According to HSE06+D3, RbInI2 in Pnma has a calculated direct band gap of 1.36 eV and a calculated density of 4.51 g/cm^3.
According to r²SCAN+rVV10, Tb5S7 in C2/m has an atomic volume of 23 Å3/atom.
According to r2SCAN meta-GGA, the (001) face of KTlRe2O8 in #1 has a surface formation energy of 0.2 J/m2.
According to r²SCAN+rVV10, WMoS4 in P-6m2 has a calculated density of 6.24 g/cm^3, an E_compound − E_competing phases of 0 meV atom⁻¹ and an E_coh of 5.40 eV/atom.
According to r2SCAN meta-GGA, the (01-1) face of SrCa6Pd3O12 in #1 has a surface formation energy of 1.0 J/m2.
According to r2SCAN meta-GGA, the (100) face of Ni3GaB in #221 (no spin) has a work function of 4.9 eV.
When In(TeO3)F (P21/c) is measured, the volume is 14.35 Å³/atom (293 K, diffraction). According to r²SCAN+rVV10, In(TeO3)F in #62 has an atomic volume of 16 Å3/atom.
At the r2SCAN meta-GGA level, ZnSc8Hf6N15 in C2/m shows a calculated density of 8.29 g/cm^3, an E_compound − E_competing phases of 36 meV atom⁻¹, an E_coh of 6.79 eV/atom and an electronic DOS g(EF) of 0.18 per eV per atom.
According to HSE06 hybrid DFT, Cs4Al2O5 in Pnma has a calculated band gap Eg of 4.0 eV.
According to r²SCAN's bands fitted to HSE06's (with spin-orbit coupling), rhombohedral GST124 (temperature: 600, bands: hse06, doping: 19) has a HSE06+SOC band gap of the bands used (negative for band overlap) of 0.21 eV.
According to r²SCAN+U, TiWO5 in P4/n has a shear modulus G of 36 GPa and an elastic modulus of 82 GPa.
According to Boltzmann equation in PET-MAD, on a structure that the potential relaxed and DFT didn't, Mg2GeO4 (magnesium orthogermanate) in #227 (temperature: 300) has a directionally averaged lattice contribution to the thermal conductivity at room temperature (MLFF + BTE) of 32.22 W/m·K, a MLIP-BTE lattice thermal conductivity κL in the best-conducting direction at room temperature of 32.22 W/m·K, a MLIP-BTE phonon thermal conductivity at room temperature, minimised over all directions of 32.22 W/m·K, a κph anisotropy ratio (max/min, 300 K, MLFF + BTE) of 1.00, an average lattice thermal conductivity without isotope scattering at room temperature from the Boltzmann transport equation with a machine-learned interatomic potential of 33.60 W/m·K and a mean relative phonon linewidth at room temperature (BTE, machine-learning potential) of 0.76 %.
At the a learned potential, quasi-harmonic to first order, on a structure that the potential relaxed and DFT didn't level, K2Ba2Mg7Ga4F24 in #227 shows a direction-averaged linear CTE at room temperature (MLIP) of 21.5 ×10⁻⁶ K⁻¹, a Grüneisen parameter γ at room temperature (MLIP) of 1.53, a thermal pressure coefficient at room temperature from a machine-learning potential of 4.12 MPa/K, an a-axis CTE at room temperature (MLIP) of 21.5 ×10⁻⁶ K⁻¹, a b-axis CTE at room temperature (ML potential) of 21.5 ×10⁻⁶ K⁻¹ and an αc (300 K, MLIP) of 21.5 ×10⁻⁶ K⁻¹.
At the r2SCAN meta-GGA level, CsRu2P2 in #139 shows a K0 of 58 GPa.
According to r²SCANh, InGa2N3 in #9 has a heat of formation of -0.5 eV/atom.
At the HSE06, on the structure from r²SCAN, of the electrons alone, at long wavelengths level, RaZnCl2F2 in #36 shows a HSE06 birefringence of 0.057 and a n (HSE06) of 1.683.
At the r²SCAN, Reuss's bound at 300 K level, Pt2HfO6 in #31 shows a Reuss bulk modulus KR at room temperature (r2SCAN) of 221.5 GPa.
At the HSE06 hybrid DFT level, Ba2Sn3O8 in #12 shows a calculated direct band gap of 4.40 eV and a calculated Eg^SOC of 3.87 eV.
At the r²SCAN+rVV10 level, Li3ScTiV3Co5Ge5 in #44 shows a magnetization M of 0.0 μB/atom.
In experiments on GaSb (F-43m), the shear modulus is 34 GPa (polycrystal, 298 K) and the Young's modulus is 85 GPa (polycrystal, 298 K). At the r2SCAN meta-GGA level, wurtzite gallium antimonide shows a shear modulus G of 35 GPa and an elastic modulus of 85 GPa.
According to r2SCAN meta-GGA, Ra6IrPt2 in C2/m has a calculated band gap Eg of 0.0 eV.
At the r2SCAN meta-GGA level, Pd2AgHg in #47 shows a calculated density of 12.90 g/cm^3, an E_coh of 3.05 eV/atom and an electronic DOS g(EF) of 0.229 per eV per atom.
As measured, In0.5Ga0.5N (alloy, wurtzite, P63mc) has a band gap of 1.75 eV (film, 295 K, optical absorption). At the r²SCAN+rVV10 level, InGaN2 in Pna21 shows a calculated band gap Eg of 1.0 eV.
According to r²SCAN+rVV10, Sc8Sb7Te in #225 has a heat of formation of -1.2 eV/atom.